| crystal | space group | case | functional | remark | result | measured |
|---|---|---|---|---|---|---|
| magnesium zirconium tin oxide (Mg4ZrSnO8) | P2/m, no. 10 | - | HSE06@PBE | - | theoretical minimum direct band gap 5.333 eV | - |
| ordered Cs2Hg0.5Cd0.5Te | R-3m, no. 166 | (0001) in-plane biaxial strain of -2% | DFT-PBE | - | out-of-plane strain normal to (0001) 1.106 % | - |
| ordered AgGa0.5Al0.5O2 | P-6m2, no. 187 | (10-10) in-plane biaxial strain of +1.6% | DFT-PBE | - | c-axis length 25.29 Å; volumetric mass density 6.402 g/cc; avg. NN distance rNN 2.020 Å; min. Ag–1NN distance 2.154 Å; distance from silver to the furthest atom in its first coordination sphere 2.160 Å; out-of-plane strain normal to (10-10) -0.911 % | - |
| Ti2TaPd3Ge3 | Amm2 | +3% biaxial strain in the (100) plane | DFT (LDA) | - | average DOS within approximately ±0.2 eV of the Fermi level 0.565 states/eV per atom | - |
| face-centered cubic titanium | - | - | PET-OMat-S (machine-learned potential) | - | incompressibility 86 GPa | Ti (P63/mmc): bulk modulus 108 GPa (polycrystal, annealed, commercial purity) |
| sodium thallium zinc fluoride (NaTlZn2F6) | Pmm2, no. 25 | pressurized to 2.5 GPa | DFT-PBEsol | - | theoretical minimum direct band gap 4.282 eV | - |
| antifluorite Li2S | Fm-3m | - | r2SCAN+D3(BJ) | - | V/N 15.1 Å^3/atom | volume 15.62 Å³/atom (diffraction) |
| chromium tungsten molybdenum nitride (Cr3WMo2N6) | Cm, no. 8 | -2% uniaxial strain parallel to [010] | SevenNet-l3i5 (machine-learned potential) | - | energy relative to the unstrained structure 3.967 meV per atom; uniaxial stress (+ tensile, − compressive) -7.163 GPa | - |
| CrPCl | - | sheet, +3% uniaxial strain in its plane, at right angles to a shortest lattice vector, other dimensions held | WC | doubtful | electron affinity (EA) 5.38 eV | - |
| KTaO3 | Pm-3m | +2.4% biaxial strain in the (111) plane, other dimensions held | GW (G0W0 from LDA) | - | theoretical band gap 3.34 eV | unstrained KTaO3 (Pm-3m): band gap 3.4 eV |
| TiTaNb5Ru7 | Amm2 | +2% uniaxial strain along [100], other dimensions held | DFT-PBE | - | theoretical band gap 0.00 eV | - |
| ZrO2 | Pca21 | +1% biaxial strain in the (001) plane, other dimensions held | DFT-PBEsol | without LO-TO splitting | maximum zone-center phonon frequency (no LO-TO splitting) 695 cm⁻¹ | unstrained ZrO2 (monoclinic, P21/c): highest zone-centre phonon 753 cm⁻¹ (powder, Raman spectroscopy) |
| SiGe2N4 | I-42d | -1% biaxial strain in the (001) plane | PET-OMat-S (machine-learned potential) | - | energy relative to the unstrained structure 2.026 meV per atom; mean in-plane stress (negative in compression) -2.910 GPa | - |
| tantalum niobium carbide (TaNb2C3) | P-6m2, no. 187 | - | PET-OMat-S (machine-learned potential) | - | formation energy from the elements -0.17 eV per atom | - |
| HfSi3C4 | P3m1, no. 156 | - | GFN1-xTB (tight binding) | without LO-TO splitting | maximum zone-center phonon frequency (no LO-TO splitting) 839 cm⁻¹ | - |
| Co2NiPtGe2Si2 | I4mm, no. 107 | - | r2SCAN+rVV10 | doubtful: it includes the strain energy of another functional's geometry | total energy with respect to the Pmm2-ordered phase 15.82 meV per atom | - |
| Fe-Co-Pt compound Fe9CoPt2 | P2/m, no. 10 | +2.4% shear, axes [001] and [010] | DFT-PBEsol | - | theoretical band gap 0.00 eV | - |
| scandium aluminum oxide (Sc3AlO6) | Pm, no. 6 | - | DFT-PBEsol | - | V/N 11.5 Å^3/atom | - |
| ordered Mg0.5Zn0.5Ni | Fm-3m, no. 225 | in the unit cell of MgNi2Sn | DFT (LDA) | - | magnetization M 0.00 μ_B/atom | - |
| ordered Al2Ge0.5Si0.5S5 | Pmn21, no. 31 | - | HSE06@PBE | - | theoretical band gap 3.02 eV | - |
| hafnium cobalt vanadium silicide (HfCoVSi2) | I-4m2, no. 119 | - | SevenNet-0 (machine-learned potential) | - | formation energy from the elements -0.66 eV per atom | - |
| platinum nickel silicide (PtNi4Si10) | R-3m, no. 166 | - | SevenNet-0 (machine-learned potential) | - | incompressibility 153 GPa | - |
| Fe2Co3PtNi6 | Pm | -1% biaxial strain in the (010) plane | EAM (force field) | - | V/N 11.1 Å^3/atom | - |
| ordered Ge0.2Si0.8C | I-4, no. 82 | in the unit cell of SnSi4C5 | DFT-PBE | - | hole effective mass (harmonic mean over directions) 0.452 mₑ | - |
| delafossite PrCuO2 | - | +2% strain along the [1-100] axis, no transverse cell relaxation | DFT-PBE | - | magnetization M 0.50 μ_B/atom | - |
| ordered ZnS0.5Se0.5 | P-4m2, no. 115 | -1% uniaxial strain parallel to [100] | DFT-PBEsol | - | V/N 20.7 Å^3/atom | - |
| sodium gold selenide (NaAu3Se2) | P-3m1, no. 164 | - | DFT-PBE | - | volumetric mass density 7.628 g/cc; avg. NN distance rNN 2.675 Å; lattice constant a 5.927 Å; c-axis length 5.523 Å; mean distance d_avg of the 18 nearest atoms from the Na site 3.883 Å | - |
| MoGeSi | I4mm | +2.4% biaxial strain in the (001) plane | DFT (LDA) | doubtful: the average over energy may be far from the value at the Fermi level itself, and can even change the other way | average DOS within approximately ±0.2 eV of the Fermi level 0.109 states/eV per atom | - |
| zirconium diselenide | P-3m1, no. 164 | - | DFT (LDA) | - | lowest zone-centre optic mode frequency (negative when imaginary) 121.5 cm⁻¹ | - |
| HfZrCN | P21/m, no. 11 | +3.38% shear, axes [100] and [010] | DFT-PBEsol | - | avg. NN distance rNN 2.259 Å; min. N–1NN distance 2.247 Å; distance from nitrogen to the furthest atom in its first coordination sphere 2.350 Å | - |
| vanadium tungsten antimonide (VWSb2) | P-3m1, no. 164 | - | DFT-PBE | - | magnetization M 0.22 μ_B/atom | - |
| ordered Rb0.5K1.5CrF6 | P-4m2, no. 115 | - | PBE+U | - | largest local magnetic moment (spin contribution) 2.010 μ_B | - |